[r2SCAN] bcc Fe (space group Im-3m): net spin moment = 2.60 μ_B/atom; vs measured: saturation moment per atom = 2.22 μB (bulk)
[PBEsol] RuNbO4 (space group Cmmm), on the lattice of VNbO4: net spin moment = 0.14 μ_B/atom
[PBE] YbReMnSb2 (space group P3m1) (remark: 4f moments left out): net spin moment = 0.47 μ_B/atom
[PBE+U] Gd2Au2Ga6Si3 (space group I4mm): net spin moment = 0.00 μ_B/atom
[revPBE] PdCo2Fe3 (space group Cmmm, no. 65): net spin moment = 2.08 μ_B/atom
[PBE] Al6Fe2Nb2Hf (space group Pmmn, no. 59): net spin moment = 0.31 μ_B/atom
[PBEsol] VCaSrO4 (space group I4mm, no. 107): net spin moment = 0.12 μ_B/atom
[PBE] Fe2CoPdNi4 (space group C2/m): net spin moment = 1.29 μ_B/atom
[PBE] WVN2Se2 (space group P4/mmm, no. 123), biaxial ε_∥ = -3%, (001) plane: net spin moment = 0.09 μ_B/atom
[revPBE] CrTa2C3 (space group Immm, no. 71), biaxial ε_∥ = +2%, (001) plane: net spin moment = 0.35 μ_B/atom
[PBE+D3(BJ)] V4HfS5Se5 (space group P3m1, no. 156) (remark: doubtful): net spin moment = 0.23 μ_B/atom
[LDA] Ru3Co (space group P-6m2): net spin moment = 0.24 μ_B/atom
[r2SCAN] cubic perovskite barium ruthenate: net spin moment = 0.46 μ_B/atom; vs measured: saturation moment per atom = 0.16 μB (3C cubic perovskite)
[PBEsol] Pd6FeMn (space group P4/mmm, no. 123): net spin moment = 1.09 μ_B/atom
[PBE+U] CoFeCs6O5 (space group Cm, no. 8): net spin moment = 0.08 μ_B/atom
[LDA] FeMnTi2 (space group P4/mmm, no. 123): net spin moment = 0.07 μ_B/atom